SnO2 [P3221] / PET-MAD-S 1.6 (machine-learned potential) / atomic volume 17 Å^3/atom [experimental value: SnO2 (P42/mnm): volume = 11.92 Å³/atom (diffraction)]
InAl3Sb2As2 [C2] / GGA-PBEsol / atomic volume 27 Å^3/atom
β-NiZn [Pm-3m] / LDA / atomic volume 11 Å^3/atom [experimental value: volume = 12.30 Å³/atom (diffraction)]
WMoSe4, sheet / HSE06 / VBM depth below vacuum 5.6 eV
Hf2ZrS6, ultrathin sheet / GLLB-SC / hole effective mass (harmonic mean over directions) 0.299 m₀
Ta5MoN6 [P-6m2], (0001) biaxial strain, ε_∥ = +2.4%, ε_⊥ = 0 / r²SCAN / DOS near E_F (about ±0.4 eV) 0.163 states/eV per atom / strain energy 31.37 meV atom⁻¹ / avg. in-plane stress (+ = tension) 18.62 GPa
ScBN2 [R3m] / rev-vdW-DF2 / enthalpy of formation -0.8 eV per atom
FeNbO4 [I-4m2] / vdW-DF-C09 (remark: not the ground state) / largest atomic spin magnetic moment 3.785 μB
zinc-blende CdTe [F-43m], +1% biaxial strain in the (110) plane / GGA-PBEsol / atomic volume 35 Å^3/atom [experimental value: unstrained CdTe (F-43m): volume = 34.01 Å³/atom (diffraction)]
CuSiO3 [R32] / GGA-PBEsol (remark: doubtful) / largest atomic spin magnetic moment 0.598 μB
rock-salt LiBr, external pressure of 5 GPa / GW (G0W0@PBE) / calculated energy band gap 7.8 eV [experimental value: LiBr (Fm-3m) at ambient pressure: band gap = 7.6 eV]
ZrHf2NbN4 [Cmmm] / GGA-PBEsol / DOS near E_F (about ±0.2 eV) 0.369 states/eV per atom